According to PBE, Li9Ge4 (#194) (-1.2% axial strain in the [0001] direction) has an a-axis lattice constant of 4.473 Å, a c-axis length of 23.51 Å, a density ρ of 2.877 g/cm^3, a mean nearest-neighbour distance of 2.581 Å, a shortest Ge–X distance (X in the first shell) of 2.403 Å and a longest Ge bond length in the first coordination shell of 3.146 Å. In the lab, unstrained Li9Ge4 (Cmcm) shows a density of 2.71 g/cm³ (single crystal, X-ray density, X-ray diffraction).

At the SevenNet-l3i5 (machine-learned potential) level, Hf3NbO8 (#121) shows a volume of 11.4 Å^3/atom.

According to LDA, Cu2P2Se7 (#12) has a density of states N(E) averaged over approximately E_F ± 0.4 eV of 0.657 states/eV per atom.

At the r2SCAN level, ScInGa2O6 (#146) (-3.6% axial strain in the [1-100] direction) shows a computed band gap of 3.51 eV.

According to optB86b-vdW, Mo8N5 (#65) has a density of states N(E) averaged over approximately E_F ± 0.4 eV of 0.490 states/eV per atom.

At the PBE level, ZnBi2O6 (#136) (+2% biaxial strain parallel to (001)) shows an a-axis lattice constant of 5.038 Å, a c-axis length of 9.789 Å, a density ρ of 7.744 g/cm^3, a mean nearest-neighbour distance of 2.126 Å, a shortest O–X distance (X in the first shell) of 2.111 Å and a longest O bond length in the first coordination shell of 2.194 Å. As measured, unstrained ZnBi2O6 (trirutile, P42/mnm) has a = 4.841, c = 9.751 Å (X-ray diffraction).

According to r2SCAN, HfRhGe (P-62m) (at 8 GPa) has an a-axis lattice constant of 6.486 Å, a c-axis length of 3.866 Å, a density ρ of 12.53 g/cm^3, a mean nearest-neighbour distance of 2.572 Å, a shortest Ge–X distance (X in the first shell) of 2.486 Å and a longest Ge bond length in the first coordination shell of 2.758 Å. Experimentally, HfRhGe (P-62m) at ambient pressure has a = 6.591, c = 3.882 Å (X-ray powder diffraction).

At the HSE06@PBE level, wurtzite MgO (P63mc) (+2.4% uniaxial strain along [0001]) shows a computed band gap of 5.13 eV. As measured, unstrained MgO (Fm-3m) has a band gap of 7.8 eV (direct).

At the r2SCAN+rVV10 level, SnGeSb2Te5 (#160) shows an a-axis lattice constant of 4.276 Å, a c-axis length of 54.25 Å, a density ρ of 6.223 g/cm^3, a mean nearest-neighbour distance of 2.971 Å, a shortest Sn–X distance (X in the first shell) of 2.947 Å and a longest Sn bond length in the first coordination shell of 2.947 Å. When SnGeSb2Te5 (trigonal, P-3m1) is measured, the density is 6.46 g/cm³ (X-ray density).

According to TPSS, SnSeTe (#186) has a density of states N(E) averaged over approximately E_F ± 0.2 eV of 0.588 states/eV per atom.

According to vdW-DF2, ordered Ga0.5Al0.5N (#156) (at p = 0.5 GPa) has a softest optical mode frequency at q = 0 (negative if unstable) of 184.9 cm^-1.

At the EAM (force field) level, Mg2Cu (Fddd) (+1% uniaxial strain along [010]) (remark: doubtful: it relaxed to a cell whose proportions differ from the given one's by over 8%) shows a volume of 19.6 Å^3/atom. In experiments on unstrained Mg2Cu (Fddd), the volume is 18.22 Å³/atom (diffraction).